formula; symmetry; case; method; remark; result; measured
manganese niobium fluoride (MnNbF8); Cmmm, #65; -; r²SCAN+U+rVV10; -; "largest atomic moment 3.18 μB; magnetisation 0.00 T; lead of parallel spins over the best other order -1 meV per magnetic atom"; -
copper chloride (Cu3Cl4); P-43m, #215; -; r²SCAN+D3; -; volume 20.3 Å³ per atom; -
potassium copper selenide (KCuSe); P6_3/mmc, #194; -; r²SCANh; -; calculated band gap 1.26 eV; -
LiV3O6; C2; -; r2SCAN; -; calculated band gap 0.00 eV; -
cesium scandium iodide (CsScI3); P6_3/mmc, #194; -; r²SCAN+rVV10; -; "density 4.66 g/cm³; energy above competing phases -13 meV/atom"; -
calcium iridium arsenide (CaIr2As2); P4/nmm, #129; -; r²SCAN+rVV10; -; calculated band gap 0.00 eV; -
Ca3Fe4TiO12; Cm; -; r2SCAN; the magnetic order is undecided; "largest atomic moment 3.38 μB; magnetisation 0.00 T; size of the spin polarisation at Fermi level 0.0 %"; -
CuBrCl; Cmc2_1, #36; -; PBEsol; -; "strongest hopping in the frontier d bands 0.129 eV; spread of the frontier d orbitals' levels 0.00 eV; width W of the frontier d bands 0.96 eV; dimensions in which the strong hoppings join the ions 1"; -
lanthanum cerium iron oxide (LaCeFe2O6); Pmc2_1, #26; -; r²SCAN+U; -; net magnetic moment 0.10 μB per atom; -
UTiO5; C2/c; -; r2SCAN; -; calculated least direct gap 2.17 eV; -
B2 VMn; -; non-spin-polarized; r2SCAN; -; volume 11.6 Å³ per atom; VMn (Pm-3m): volume 12.19 Å³/atom (diffraction)
NaInAl2S4; P4/mcc; -; r2SCAN; -; net magnetic moment 0.00 μB per atom; -